DFT results

Calculations on wurtzite ZnTe with Stillinger-Weber (force field) yield an elastic constant C44 of 18.48 GPa, a Poisson's ratio (Hill average) of 0.327, a longitudinal speed of sound in a polycrystal of 3.719 km/s, a transverse speed of sound in a polycrystal of 1.887 km/s and an elastic Debye temperature of 206.5 K. When ZnTe (F-43m) is measured, the Poisson's ratio is 0.3, the longitudinal speed of sound is 3.8 km/s (298 K) and the Debye temperature is 223 K.
With SevenNet-0 (machine-learned potential), we obtain for La2FeAlO6 (R-3) an elastic constant C44 of 72.27 GPa, a Poisson's ratio (Hill average) of 0.291, a longitudinal speed of sound in a polycrystal of 6.399 km/s, a transverse speed of sound in a polycrystal of 3.474 km/s and an elastic Debye temperature of 506.7 K.
Calculations on ordered Sc₀.₇₅Al₀.₂₅N (R3̄m, No. 166) with PET-MAD-S 1.6 (machine-learned potential) yield an elastic constant C44 of 157.7 GPa, a Poisson's ratio (Hill average) of 0.193, a longitudinal speed of sound in a polycrystal of 9.984 km/s, a transverse speed of sound in a polycrystal of 6.156 km/s and an elastic Debye temperature of 923.2 K.
With EAM (force field), we obtain for CoAgCu₂ (R3m, No. 160) an elastic constant C44 of 28.54 GPa, a Poisson's ratio (Hill average) of 0.382, a longitudinal speed of sound in a polycrystal of 4.325 km/s, a transverse speed of sound in a polycrystal of 1.889 km/s and an elastic Debye temperature of 268.1 K.
Calculations on TlGa₃AlAs₅ (R3m, No. 160) with PET-MAD-S 1.6+D3(BJ) (machine-learned potential) yield an elastic constant C44 of 30.15 GPa, a Poisson's ratio (Hill average) of 0.266, a longitudinal speed of sound in a polycrystal of 4.375 km/s, a transverse speed of sound in a polycrystal of 2.470 km/s and an elastic Debye temperature of 283.8 K.
Calculations on Zn₆SeSTe₄ (P3, No. 143) with Stillinger-Weber (force field) yield an elastic constant C44 of 26.22 GPa, a Poisson's ratio (Hill average) of 0.326, a longitudinal speed of sound in a polycrystal of 4.637 km/s, a transverse speed of sound in a polycrystal of 2.358 km/s and an elastic Debye temperature of 265.8 K.
With LDA, we obtain for ordered Cd₀.₅Hg₀.₅S₀.₅Se₀.₅ (P3m1, No. 156) an elastic constant C44 of 11.98 GPa, a Poisson's ratio (Hill average) of 0.411, a longitudinal speed of sound in a polycrystal of 3.576 km/s, a transverse speed of sound in a polycrystal of 1.391 km/s and an elastic Debye temperature of 159.3 K.
With Stillinger-Weber (force field), we obtain for Hg₃SSeTe (P3m1, No. 156) an elastic constant C44 of 16.37 GPa, a Poisson's ratio (Hill average) of 0.351, a longitudinal speed of sound in a polycrystal of 3.004 km/s, a transverse speed of sound in a polycrystal of 1.439 km/s and an elastic Debye temperature of 157.3 K.
With PET-OMat-S (machine-learned potential), we obtain for MoP (I41md) an elastic constant C44 of 102.0 GPa, a Poisson's ratio (Hill average) of 0.273, a longitudinal speed of sound in a polycrystal of 7.052 km/s, a transverse speed of sound in a polycrystal of 3.942 km/s and an elastic Debye temperature of 535.3 K. When MoP (hexagonal WC-type, P-6m2) is measured, the Debye temperature is 573 K (single crystal, calorimetric, specific heat).
Calculations on Co₃Cu (P3̄m1, No. 164) with MEAM (force field) yield an elastic constant C44 of 58.66 GPa, a Poisson's ratio (Hill average) of 0.323, a longitudinal speed of sound in a polycrystal of 5.671 km/s, a transverse speed of sound in a polycrystal of 2.899 km/s and an elastic Debye temperature of 431.3 K.
With MACE-MPA-0 (machine-learned potential), we obtain for RhCuAl₄ (P4/mmm, No. 123) an elastic constant C44 of 48.81 GPa.
With PBE+D3(BJ), we obtain for GeSSe (P3m1, No. 156) an elastic constant C44 of 11.24 GPa.
With PET-OMat-S (machine-learned potential), we obtain for TaNb₂C₃ (P6̄m2, No. 187) (keeping the TaNb₂N₃ lattice) an elastic constant C44 of 83.39 GPa.
With PET-OMat-S (machine-learned potential), we obtain for InGa3Sb4 (P3m1) an elastic constant C44 of 19.98 GPa, a Poisson's ratio (Hill average) of 0.262, a Vickers hardness (empirical estimate) of 3.462 GPa, a longitudinal speed of sound in a polycrystal of 3.661 km/s, a transverse speed of sound in a polycrystal of 2.078 km/s and an elastic Debye temperature of 217.3 K.
Calculations on InGaSeTe (P4/mmm) with PET-OMAD-S (machine-learned potential) yield an elastic constant C44 of 17.75 GPa, a Poisson's ratio (Hill average) of 0.314, a longitudinal speed of sound in a polycrystal of 3.527 km/s, a transverse speed of sound in a polycrystal of 1.837 km/s and an elastic Debye temperature of 209.3 K.
With PET-OMat-S (machine-learned potential), we obtain for Sc₂MnO₃S (P6̄m2, No. 187) (remark: doubtful: it relaxed to a cell whose proportions differ from the given one's by over 8%) an elastic constant C44 of 5.42 GPa and a Poisson's ratio (Hill average) of 0.286.
With MACE-MPA-0+D3(BJ) (machine-learned potential), we obtain for Ga4P2AsSb (R3m) (on the lattice of In4P2AsSb) an elastic constant C44 of 23.92 GPa, a Poisson's ratio (Hill average) of 0.045, a longitudinal speed of sound in a polycrystal of 3.661 km/s, a transverse speed of sound in a polycrystal of 2.527 km/s and an elastic Debye temperature of 267.7 K.
Calculations on Li₂PtC₂ (P3̄m1, No. 164) with SevenNet-0 (machine-learned potential) yield an elastic constant C44 of 11.88 GPa and a Poisson's ratio (Hill average) of 0.333.
With SevenNet-l3i5 (machine-learned potential), we obtain for ScLaBiAlO₆ (R3, No. 146) an elastic constant C44 of 43.42 GPa, a Poisson's ratio (Hill average) of 0.352, a longitudinal speed of sound in a polycrystal of 5.580 km/s, a transverse speed of sound in a polycrystal of 2.665 km/s and an elastic Debye temperature of 374.3 K.
With MACE-MPA-0 (machine-learned potential), we obtain for BaCd₂PSb (P3m1, No. 156) an elastic constant C44 of 21.41 GPa.
Calculations on EuGeSb₂ (P3m1, No. 156) with SevenNet-l3i5 (machine-learned potential) (remark: doubtful: it relaxed to a cell whose proportions differ from the given one's by over 8%) yield an elastic constant C44 of 2.68 GPa, a Poisson's ratio (Hill average) of 0.402, a longitudinal speed of sound in a polycrystal of 2.289 km/s, a transverse speed of sound in a polycrystal of 0.925 km/s and an elastic Debye temperature of 93.26 K.
With MACE-MPA-0 (machine-learned potential), we obtain for BaBe3O4 (P-62c) an elastic constant C44 of 47.55 GPa, a Poisson's ratio (Hill average) of 0.271, a longitudinal speed of sound in a polycrystal of 7.131 km/s, a transverse speed of sound in a polycrystal of 3.994 km/s and an elastic Debye temperature of 593.4 K.
With PET-OMat-S (machine-learned potential), we obtain for Ti₄NbN₅ (R3̄m, No. 166) an elastic constant C44 of 170.9 GPa.
With SevenNet-0 (machine-learned potential), we obtain for ordered ScIn₀.₅Ga₀.₅O₃ (P6̄m2, No. 187) an elastic constant C44 of 72.26 GPa, a Poisson's ratio (Hill average) of 0.334, a longitudinal speed of sound in a polycrystal of 7.015 km/s, a transverse speed of sound in a polycrystal of 3.502 km/s and an elastic Debye temperature of 505.4 K.